Simulation summary

Calculations on Co2Ga2Ge (P-3m1) (-2% (0001) biaxial strain) with N12 yield a density of states N(E) averaged over approximately E_F ± 0.2 eV of 0.587 states/eV per atom, an energy difference ΔE with respect to the unstrained lattice of 10.51 meV/atom and a mean biaxial stress (tension positive) of -6.269 GPa. With r²SCAN, we obtain for PdPt2Sb2 (R-3m) (+2% uniaxial strain along [11-20], other dimensions held) a density of states N(E) averaged over approximately E_F ± 0.2 eV of 0.364 states/eV per atom, an energy difference ΔE with respect to the unstrained lattice of 4.179 meV/atom and a longitudinal stress in uniaxial tension (+) or compression (−) of 3.264 GPa. With HSE06, we obtain for scheelite-type lutetium vanadate (I4_1/a) (ε_biax = +1.6% in the (001) plane, all other strains zero) a CBM effective mass of 2.03 m0. Calculations on EuRhGe3 (I4mm) with PBEsol yield a largest atomic spin magnetic moment of 6.470 Bohr magnetons. Calculations on CuGaSnSe4 (I-4) with HSE03 yield a calculated electronic band gap of 1.39 eV. Experiment gives CuGaSnSe4 (tetragonal) a band gap of 1.42 eV. Calculations on Heusler Ni2CuSn (-1% (111) biaxial strain) with r²SCAN yield a mean atomic volume of 12.8 A^3/atom. Experimentally, unstrained Ni2CuSn (Fm-3m) has a volume of 13.05 Å³/atom (diffraction). With SevenNet-0 (machine-learned potential), we obtain for B1 plutonium antimonide (ε_biax = +2.25% in the (001) plane, all other strains zero) an energy difference ΔE with respect to the unstrained lattice of 12.89 meV/atom and a mean biaxial stress (tension positive) of 3.022 GPa. Calculations on NaAlSiSe4 (I-4) with v2-sregTM yield a CBM effective mass of 0.82 m0.